{"compound": "hafnium nickel silicide Hf6NiSi3", "space_group": "Amm2, No. 38", "method": "r²SCAN", "mean atomic volume [Å3/atom]": 17.9}
{"compound": "rubidium potassium sodium oxide RbK4NaO3", "space_group": "P4/nmm, No. 129", "method": "r²SCAN", "mean atomic volume [Å3/atom]": 20.3}
{"compound": "calcium lutetium sulfide CaLu2S4", "space_group": "Pnma, No. 62", "method": "r²SCAN", "mean atomic volume [Å3/atom]": 22.6, "expt.": "volume = 22.62 Å³/atom (diffraction)"}
{"compound": "potassium copper phosphide K2CuP", "space_group": "Cmcm, No. 63", "method": "HSEsol", "mean atomic volume [Å3/atom]": 25.6}
{"compound": "CoS", "space_group": "F-43m", "method": "HSE", "mean atomic volume [Å3/atom]": 19.3, "expt.": "CoS (P63/mmc): volume = 12.66 Å³/atom (diffraction)"}
{"compound": "parkerite-type Bi2Ni3S2", "method": "r2SCAN+rVV10", "mean atomic volume [Å3/atom]": 18.0, "expt.": "volume = 18.28 Å³/atom (diffraction)"}
{"compound": "VIr3 intermetallic", "space_group": "I4/mmm, No. 139", "method": "GGA-PBE", "mean atomic volume [Å3/atom]": 14.1, "expt.": "VIr3 (Pm-3m): volume = 13.83 Å³/atom (diffraction)"}
{"compound": "MgZr3Nb6 intermetallic", "space_group": "P4/mmm, No. 123", "method": "r²SCAN", "mean atomic volume [Å3/atom]": 20.0}
{"compound": "RaS2O7", "space_group": "C2/c, No. 15", "method": "r2SCAN+rVV10", "mean atomic volume [Å3/atom]": 16.1}
{"compound": "SrHCl", "space_group": "P4/nmm", "method": "r2SCAN+rVV10", "mean atomic volume [Å3/atom]": 19.2, "expt.": "volume = 19.55 Å³/atom (diffraction)"}
{"compound": "cesium gold telluride CsAuTe2", "space_group": "Cmcm, No. 63", "method": "HSE", "mean atomic volume [Å3/atom]": 52.3}
{"compound": "lanthanum scandium aluminum oxide LaScAl2O6", "space_group": "C2/c, No. 15", "method": "GGA-PBE", "mean atomic volume [Å3/atom]": 12.7}